AM05 gives the B2 NiAl (110) surface (No. 221) (16.2 Å film) a calculated band gap of 0.00 eV. Experimentally, bulk NiAl (CsCl structure, Pm-3m) has a band gap of 0 eV (metallic, no gap). HSE06@PBE predicts that a 2D sheet of B3PN2 has a calculated band gap of 2.96 eV. HSE06 hybrid DFT predicts that the (11-20) surface of TlAlPAs (P3m1) (8.2 Å film) has a calculated band gap of 1.56 eV. HSE06@PBE gives ordered InSe0.5S0.5 (No. 8) a calculated band gap of 1.16 eV. DFT (PBEsol) gives the Li2BaGa2 (100) surface (No. 139) (7.4 Å film) a calculated band gap of 0.00 eV. HSE06@PBE gives the 2H-Si0.5Ge0.5 (10-10) surface (16.9 Å film, hydrogen-capped) (remark: doubtful: differences from other cells or methods may come from unequal k-meshes, smearings or other settings) a calculated band gap of 1.26 eV. As measured, Si0.5Ge0.5 (alloy, amorphous) has an optical gap of 1.43 eV (film, hydrogenated a-Si,Ge:H, about 50 at.% Ge, magnetron sputtered, Tauc plot). HSE06 hybrid DFT gives zinc-blende ZnO a calculated band gap of 2.38 eV. Experiment gives ZnO (F-43m) a band gap of 3.27 eV (zinc blende). PBE0@PBE predicts that zinc-blende CdTe (F-43m) has a calculated band gap of 2.18 eV. As measured, it has a band gap of 1.45 eV (bulk). DFT (PBE) predicts that the (010) surface of ZrP2 (Pnma) (5.3 Å film) (remark: doubtful: the gap is so narrow that the bands may be crossed or inverted) has a calculated band gap of 0.06 eV. DFT-LDA gives the InP (110) surface (16.6 Å film) a calculated band gap of 0.84 eV. When bulk InP (sphalerite, F-43m) is measured, the band gap is 1.35 eV (at Γ). HSE06@PBE predicts that ordered WSe0.5Te1.5 (No. 12) has a calculated band gap of 1.23 eV. PBE0@PBE gives the ordered Cd0.5Zn0.5Te (100) surface (No. 31) (6.8 Å film) a calculated band gap of 3.39 eV. HSE06 hybrid DFT gives a (100) film of RbAuS (about 10 Å thick, with Tl for the outermost Au) a calculated band gap of 0.77 eV. HSE06@PBE gives KNaBiNbO6 (No. 216) a calculated band gap of 2.43 eV. LAK predicts that AlInGa2Zn2O8 (No. 6) has a calculated band gap of 2.28 eV. HSE06@PBE predicts that trirutile-type MgTa2O6 has a calculated band gap of 4.77 eV. In experiments on it, the optical gap is 4.28 eV (at an unstated temperature, from the absorption edge in transmission, on a single crystal). HSE06 hybrid DFT gives Cd2TiSnO6 (R3) a calculated band gap of 3.76 eV. HSEsol gives the β-cristobalite SiO2 (110) surface (No. 122) (7.1 Å film) a calculated band gap of 5.33 eV. In the lab, bulk SiO2 (phase not stated) shows a band gap of 9.0 eV (300 K). DFT (PBEsol) gives the TaC (110) surface (No. 216) (11.9 Å film) a calculated band gap of 0.00 eV. MS2 gives a film, in (110) orientation, of InAs (about 9 Å thick) a calculated band gap of 1.06 eV. r2SCAN meta-GGA gives the (110) surface of zinc-blende AlAs (F-43m) (8.0 Å film) a calculated band gap of 1.52 eV. Experiment gives bulk AlAs (F-43m) a band gap of 2.23 eV. DFT (PBE) gives a (001) film of MoSi2 (about 8 Å thick, with As for the outermost Si) a calculated band gap of 0.00 eV. r2SCAN meta-GGA predicts that HfNb2TiO8 (No. 35) has a calculated band gap of 0.00 eV. GFN1-xTB (tight binding) gives PbSiGe3C5 (R3m) a calculated band gap of 2.09 eV. r2SCAN meta-GGA predicts that the TiP-type ZrAs (11-20) surface (3.8 Å film) has a calculated band gap of 0.00 eV. When bulk ZrAs (P63/mmc) is measured, the band gap is 0 eV (metallic, no gap). HSE06 hybrid DFT predicts that Li2SnN2 (P-3m1) has a calculated band gap of 3.19 eV. HSE03 predicts that GeSb2SeTe3 (No. 160) has a calculated band gap of 0.47 eV. HSEsol gives OsSbSe (No. 14) a calculated band gap of 1.83 eV. DFT-LDA gives YTaO4 (No. 4) a calculated band gap of 3.06 eV. Experimentally, YTaO4 (phase not stated) has an optical gap of 5.0 eV (luminescence excitation spectrum). HSE06@PBE gives a sheet of PbSnO2 (P4mm) (2 layers) a calculated band gap of 2.08 eV. vdW-DF-C09 predicts that a 2D sheet of NbWS3Se (No. 12) (1 layer) has a calculated band gap of 0.00 eV. HSE06 hybrid DFT gives Sn2Ge3SiN8 (No. 6) a calculated band gap of 2.54 eV.